Computed values

When alpha-TiAu is calculated with PET-OMAD-S (machine-learned potential), the bulk modulus is 150 GPa.

We ran DFT-PBEsol on InB2N2P in P3m1, #156 (remark: without LO-TO splitting) and found that its highest zone-center phonon frequency is 1175 cm⁻¹.

We ran DFT-r2SCAN on tetragonal CsO2 and found that its lattice constant a is 4.369 Å, its lattice constant c is 7.241 Å, its density is 3.962 g/cm³, its mean distance to the nearest neighbour is 1.871 Å, its shortest distance from O to its first shell of neighbours is 1.328 Å and its longest distance from O to its first shell of neighbours is 1.328 Å. Experimentally, it has a = 6.29 Å (CaC2 type, larger face-centred tetragonal cell) and a density of 3.77 g/cm³ (tetragonal, 298 K).

We ran DFT-PBEsol on rock-salt LiCl (at 7.5 GPa) and found that its volume is 13.9 Å³ per atom. Experiment gives LiCl (Fm-3m) at ambient pressure a volume of 17.00 Å³/atom (diffraction).